Computed values

According to LAK, MgTe2Zn (space group P3m1) ((11-20) in-plane biaxial strain of +1.5%) has a mean atomic volume of 33.1 Å³/atom.

According to PET-MAD-S 1.6 (machine-learned potential), AgAlS2 (space group Pm) has an enthalpy of formation of -0.41 eV atom⁻¹.

According to DFT (PBEsol), In5Sb4Bi (space group I-4m2) (remark: doubtful: it includes the strain energy of another functional's geometry) has an enthalpy of formation of -0.03 eV atom⁻¹.

At the DFT (PBEsol) level, GaPSZn (space group R3m) ((0001) in-plane biaxial strain of -1%) shows a softest optical mode frequency at q = 0 (negative if unstable) of 68.72 cm⁻¹, a one-third of the trace of the high-frequency dielectric tensor of 8.123 and a directionally averaged long-wavelength refractive index of 2.850.

According to PW91, SrPbTi2O6 (space group P4/mmm) has an enthalpy of formation of -2.89 eV atom⁻¹.

At the DFT-LDA level, a sheet of BiSbSeTe2 (remark: doubtful) shows an ionization potential (IP) of 5.44 eV.

At the PBE+U level, Gd8CoGa3 (space group P63mc) shows an enthalpy of formation of -0.33 eV atom⁻¹.

At the PBE0 level, O6Pb2TiZr (space group Fm-3m) (at p = 7.5 GPa) shows a calculated minimum direct energy gap of 4.694 eV.

According to LDA (VWN), BiPPt2Sr (space group I4mm) has a N(E) within ~0.2 eV of EF of 0.527 states/eV per atom.

At the DFT (PBEsol) level, Br6Cs2GePb (space group P4/mmm) shows an enthalpy of formation of -1.33 eV atom⁻¹.

At the DFT (PBEsol) level, CoNiPtW (space group Pmmm) shows a mean atomic volume of 12.7 Å³/atom.

According to r2SCAN meta-GGA, As2Ga3P (space group Cm) (ordered, space group Cm) has an enthalpy of formation of -0.47 eV atom⁻¹.

At the DFT (PBEsol) level, Ba2LaCu2TlO7 (space group Pmm2) (remark: doubtful) shows a N(E) within ~0.4 eV of EF of 0.154 states/eV per atom.

At the DFT (PBE) level, Ag2GeLi (space group Fm-3m) shows a density ρ of 7.371 g/cm³, an avg. NN distance rNN of 2.785 Å, an a-axis lattice constant of 6.432 Å and a mean Ge-site bond distance (CN = 8) of 2.785 Å. Experiment gives it a = 6.326 Å (diffraction).

At the DFT (PBE) level, LiBS2 (space group R3m) shows a calculated minimum direct energy gap of 1.139 eV.

At the PET-MAD-S 1.6 (machine-learned potential) level, TaWMoN3 (space group R3) (-1.5% biaxial strain in the (0001) plane) shows an E_strain of 8.169 meV atom⁻¹ and a mean biaxial stress (tension positive) of -8.562 GPa.